Calculations on Ruddlesden-Popper Sr<sub>3</sub>Fe<sub>2</sub>O<sub>7</sub> with r²SCAN+U yield a V/N of 12.4 Å^3/atom. As measured, Sr3Fe2O7 (P4/mmm) has a volume of 12.60 Å³/atom (diffraction).
Calculations on Zn<sub>2</sub>InAl<sub>3</sub>Se<sub>8</sub> [P-4] with r²SCAN+rVV10 yield a V/N of 24.5 Å^3/atom.
Calculations on CaCu<sub>2</sub>O<sub>4</sub> [Pbcm] with HSE06 hybrid DFT yield a V/N of 11.5 Å^3/atom.
With r2SCAN meta-GGA, we obtain for LiCa<sub>7</sub>Mg<sub>16</sub>F<sub>48</sub> [C2] a V/N of 12.9 Å^3/atom.
With r²SCAN+rVV10, we obtain for LiMg2GaTe4 [I-4] a V/N of 31.3 Å^3/atom.
Calculations on PbMgO<sub>3</sub> [R-3] with r2SCAN meta-GGA yield a V/N of 12.2 Å^3/atom.
With r2SCAN meta-GGA, we obtain for Sc3Ni7B2 [R-3m] a V/N of 11.9 Å^3/atom.
Calculations on Tb<sub>3</sub>AsSe<sub>3</sub> [I4<sub>1</sub>32] with r²SCAN+rVV10 yield a V/N of 27.6 Å^3/atom.